First-principles data

Hf$_{2}$(CN$_{2}$)N$_{2}$ (space group #164) by Boltzmann equation in r²SCAN => ratio of coherence conductivity κ$_{c}$ to total lattice thermal conductivity κ$_{L}$ at 300 K (BTE with the r2SCAN functional) 5.75 %, lattice thermal conductivity anisotropy ratio κ$_{max}$/κ$_{min}$ at 300 K (BTE, r2SCAN) 1.24, 300 K lattice thermal conductivity (LTC) in the lowest-κ direction from r2SCAN Boltzmann transport calculations 3.11 W/(m·K), average frequency-normalised phonon linewidth at 300 K (Boltzmann transport, r2SCAN) 3.62 %, average κ$_{L}$ (r2SCAN, 300 K) 3.6 W/(m·K)
wurtzite BeO by HSE06 hybrid DFT => aa component of the lattice thermal conductivity tensor at 300 K (phonon Boltzmann equation, DFT-HSE06) 390.34 W/(m·K), lattice thermal conductivity along the b axis at 300 K from the Boltzmann transport equation with HSE06 390.34 W/(m·K), κ$_{L}$ along c at 300 K (HSE06, phonon BTE) 386.10 W/(m·K), phonon MFP at 50% of cumulative κ$_{L}$ at 300 K from the HSE06 Boltzmann transport equation 104.7 nm, orientation-averaged phonon thermal conductivity at 300 K excluding phonon-isotope scattering (BTE with the HSE06 hybrid functional) 396.16 W/(m·K), τ$_{4ph}$⁻¹/τ$_{tot}$⁻¹ for heat-carrying phonons at T = 300 K (HSE06, Boltzmann equation) 5.0 %; vs experimental value: thermal conductivity 370 W/(m K) (bromellite, in the basal plane), thermal conductivity 260 W/(m K) (beryllia, 298 K)
Au$_{2}$(SeO$_{3}$)$_{2}$(SeO$_{4}$) (space group #36) by HSE06 hybrid DFT => calculated direct band gap 2.81 eV
LaYTe$_{3}$ (space group #63) by r²SCAN+rVV10 => K$_{0}$ 53 GPa
Ba$_{2}$ZnTeO$_{6}$(111) slab (space group #225) by r2SCAN meta-GGA => ionization energy 4.73 eV
B19 MoIr by r2SCAN meta-GGA => r.m.s. velocity on the Fermi surface 6.38 10⁵ m/s, plasma frequency along the a axis 6.63 eV, plasma frequency ω$_{p}$ along b 7.34 eV, ω$_{p}$ (E ∥ c) 6.56 eV
S (space group Pnnm) by HSE06+D3 => calculated band gap 3.10 eV; vs experimental value: S (Fddd): band gap 2.5 eV
Y$_{2}$AgAl$_{3}$ (space group #166) by r2SCAN meta-GGA => mean imaginary relative permittivity ε″ due to interband transitions in the 800–2500 nm range 33.0, average C$_{abs}$/V of a small sphere in water (λ = 700–1350 nm) 6.2 μm² per μm³, average C$_{abs}$/V of a small sphere in water (λ = 400–700 nm) 18.3 μm² per μm³
Nb3N2 (space group Immm), temperature: 60 by Boltzmann equation in the hybrid HSE06 => HSE06-BTE average phonon linewidth normalized by frequency at 60 K 0.04 %, off-diagonal share of the lattice thermal conductivity at 60 K in an HSE06 BTE calculation 0.00 %
chalcopyrite AgAlTe$_{2}$ by HSEsol => average volume per atom 29.8 A^3/atom; vs experimental value: volume 29.31 Å³/atom (diffraction)
NdP$_{3}$O$_{9}$ (space group #20) by r²SCAN, static, by perturbation theory => largest zero-frequency second-harmonic coefficient d for co-polarized fields 0.44 pm/V, static powder d$_{eff}$ 0.324 pm/V
CsNdO2 (space group P63/mmc) by r2SCAN meta-GGA => mass per unit volume 6.34 g cm⁻³, formation energy ΔE$_{cp}$ relative to the most competing phases -66 meV/atom; vs experimental value: CsNdO2 (β-RbScO2 type, P-6m2): density 6.28 g/cm³ (powder)
Zn$_{3}$Al$_{2}$ (space group #166) by r2SCAN meta-GGA => shear modulus 36 GPa, elastic modulus 94 GPa
GdCo3Si2 (space group Imma) by r2SCAN meta-GGA => shear modulus 114 GPa, elastic modulus 283 GPa
Ag$_{3}$AsS$_{4}$ (space group #31) by r2SCAN meta-GGA => average volume per atom 22.6 A^3/atom; vs experimental value: volume 22.33 Å³/atom (diffraction)
Zr$_{5}$Al$_{3}$N (space group #193) by r2SCAN meta-GGA => mean imaginary relative permittivity ε″ due to interband transitions in the 800–2500 nm range 33.2, average C$_{abs}$/V of a small sphere in water (λ = 700–1350 nm) 4.7 μm² per μm³, average C$_{abs}$/V of a small sphere in water (λ = 400–700 nm) 16.4 μm² per μm³